At the MACE-MPA-0 (machine-learned potential) level, W₄FeNiB₄ (C2/m, #12) shows a lowest q = 0 optical phonon frequency ν_opt (minus sign if imaginary) of 112.9 cm-1. According to GGA-PBE, Mg2Cd3SeTe4 (R3m) has an electron effective mass m* of 0.10 mₑ. According to PBE+D3(BJ), HfSTe (P6̄m2, #187) (on the lattice of ReSTe) has an average nearest-neighbour interatomic distance of 2.682 Å and a mean Hf-site bond distance (CN = 6) of 2.682 Å. At the GFN1-xTB (tight binding) level, GaP (Pa-3) shows a cell volume per atom of 21.0 A^3/atom. Measurements on GaP (F-43m) find a volume of 20.24 Å³/atom (diffraction). At the GGA-PBEsol level, MoFe₂B₄ (Immm, #71) shows a density of states within about 0.2 eV of the Fermi energy of 0.534 states/eV per atom, a spin polarization near the Fermi level of -61.97 % and a maximum atom-resolved spin moment of 0.716 μ_B. According to r²SCAN+D3(BJ), α-AuO₂F₆ (-2% uniaxial strain along [100]) has a cell volume per atom of 12.4 A^3/atom. In the lab, unstrained AuO2F6 (P-1) shows a volume of 13.27 Å³/atom (diffraction). According to PET-OMat-S (machine-learned potential), CoAg₂Cu (P6̄m2, #187) has a bulk elastic modulus of 118 GPa. According to GGA-PBEsol, SiGe (P3m1) (+2.4% uniaxial strain along [11-20]) has an E_strain of 5.376 meV per atom and a uniaxial tensile stress (negative in compression) of 3.313 GPa. According to PBE+D3(BJ), KNbCl₆ (F4̄3m, #216) (+0.8% biaxial strain in the (001) plane) has a lowest q = 0 optical phonon frequency ν_opt (minus sign if imaginary) of -28.70 cm-1. According to r²SCAN+D3(BJ), ordered Zr₀.₅Ti₀.₅Se₂ (P2/m, #10) (-1.2% biaxial strain in the (100) plane) has a d_max from Zr to its first coordination shell of 2.659 Å and a (100) out-of-plane strain of 0.645 %. According to PW91, ordered CdSe₀.₅Te₀.₅ (P3m1, #156) (-1.5% biaxial strain in the (0001) plane) has a theoretical direct gap E_g,dir of 0.203 eV. According to GGA-PBEsol, WNb₂VO₈ (Pm, #6) (-3% uniaxial strain along [100]) (remark: doubtful) has a density of states within about 0.4 eV of the Fermi energy of 0.480 states/eV per atom. At the DFT-LDA level, willemite-II Si₃N₄ (I4̄3d, #220) (+2.25% shear strain between [001] and [110]) (remark: doubtful) shows an electron effective mass m* of 0.62 mₑ. Experimentally, Si3N4 (amorphous) has an electron mass of 0.5 m_e (film, approximate value). At the GGA-PBEsol level, Cs₂Nb₂I₃Br₃ (Amm2, #38) (+1% biaxial strain in the (001) plane, other dimensions held) shows a theoretical direct gap E_g,dir of 0.890 eV. According to revPBE+D3, AlB3N4 (Imm2) (at 4.5 GPa) has a cell volume per atom of 8.9 A^3/atom. At the GGA-PBEsol level, LiCuSi₂ (Cmcm, #63) (remark: doubtful: it includes the strain energy of another functional's geometry) shows a formation energy from the elements of -0.11 eV/atom. At the r2SCAN meta-GGA level, cubic antiperovskite Ca3GeO (Pm-3m) shows a theoretical direct gap E_g,dir of 0.246 eV. Experiment gives Ca3GeO (Imma) an optical gap of 0.8 eV (from a Tauc plot for a direct gap, at room temperature, by diffuse reflectance, on a pressed powder). According to SevenNet-l3i5 (machine-learned potential), MgCdTi2O6 (R3) has a cell volume per atom of 11.3 A^3/atom. According to rev-vdW-DF2, a two-dimensional structure of ZrSnS₄ has a lowest q = 0 optical phonon frequency ν_opt (minus sign if imaginary) of 14.14 cm-1. According to PW91, Co₄B₃ (C2/c, #15) has a density of states within about 0.4 eV of the Fermi energy of 0.958 states/eV per atom. According to PET-OMat-S (machine-learned potential), SnWO₅ (Pm, #6) has a cell volume per atom of 14.2 A^3/atom. At the GGA-PBEsol level, SiTeO₄ (Cmmm, #65) (remark: doubtful: the gap is so narrow that the bands may be inverted) shows an orientationally averaged effective hole mass (harmonic average) of 0.500 mₑ. At the PBE+U level, Na₃LiV₄O₁₂ (C2, #5) shows a formation energy from the elements of -2.39 eV/atom. At the GGA-PBEsol level, GaPO₄ (I4̄, #82) shows a cell volume per atom of 14.1 A^3/atom. In experiments on GaPO4 (P3121), the volume is 12.74 Å³/atom (293 K, diffraction). At the SevenNet-l3i5 (machine-learned potential) level, VTaNbC₃ (P3m1, #156) shows a bulk elastic modulus of 311 GPa. According to GGA-PBEsol, Hf2TaNi2Si3 (Cm) (-0.8% biaxial strain in the (001) plane) has a density of states within about 0.4 eV of the Fermi energy of 0.435 states/eV per atom, an E_strain of 2.201 meV per atom and a ⟨σ_∥⟩ (tension positive) of -2.963 GPa. According to GLLB-SC, RuFe₃C₄ (R3, #146) (-1.5% biaxial strain in the (11-20) plane) has a theoretical direct gap E_g,dir of 0.681 eV. At the PBE+D4 level, a two-dimensional structure of ordered Zn₀.₅Hg₀.₅Br₂ (+1.2% biaxial strain in its plane) shows an ionization energy of 6.84 eV. According to GGA-PBE, InN (F4̄3m, #216) has a shear modulus (VRH average) of 52.23 GPa, an E_VRH of 137.0 GPa, a ΔE relative to the WZ phase of 9.67 meV per atom, a ν (Hill average) of 0.311, an empirically estimated Vickers hardness of 7.887 GPa and a longitudinal wave speed c_L in a polycrystal of 5.360 km/s. In experiments on InN (P63mc), the nanoindentation hardness is 8.8 GPa (295 K, nanoindentation on the basal faces). According to GGA-PBEsol, a sheet of ZrMoSe4 (+2% uniaxial strain in its plane, at right angles to a shortest lattice vector) has a theoretical bandgap energy of 0.00 eV. According to GGA-PBEsol, ordered Ga₀.₅Al₀.₅N (P3m1, #156) (on the lattice of InAlN2) has a C33 of 222.0 GPa, a C44 of 85.95 GPa, a ν (Hill average) of 0.096, a longitudinal wave speed c_L in a polycrystal of 7.372 km/s, a v_t (polycrystal) of 4.930 km/s and an elastic Debye temperature θ_D of 683.8 K. According to RPBE, a two-dimensional structure of SnTe (+1.5% uniaxial strain in its plane, at right angles to a shortest lattice vector) (remark: doubtful: the k-points may have missed a band edge, or a crossing of bands) has an ionization energy of 3.78 eV.